Computed values

Formula & Space group & Functional & Volume [Å³/atom] & experiment \\
\hline
ordered TlI₀.₅Br₀.₅ & #225 & rev-vdW-DF2 & 34.3 & - \\
La₂HgThO₆ & #194 & DFT (r2SCAN) & 17.5 & - \\
ordered NaI₀.₅Br₀.₅ & #166 & r2SCAN+rVV10 & 29.1 & - \\
Rb₂Au₃Sb & #160 & DFT (PBE) & 35.0 & - \\
Li6Ca2MgO6 & R-3 & DFT (r2SCAN) & 9.8 & - \\
Li₂PdZn & #216 & DFT (PBE) & 14.2 & - \\
Ta₂Os & #139 & DFT (r2SCAN) & 16.6 & - \\
BeP₂O₆ & #96 & r2SCAN+rVV10 & 11.5 & BeP2O6 (P21/c): volume 11.51 Å³/atom (diffraction) \\
AsTeI & R3m & HSE06+D3 & 29.9 & - \\
MgAlF₅ & #15 & r2SCAN+rVV10 & 11.0 & - \\
CsCaAs & #129 & r2SCAN+rVV10 & 36.3 & - \\
Nd₂Ti₂O₅Se₂ & #139 & DFT (r2SCAN) & 16.6 & - \\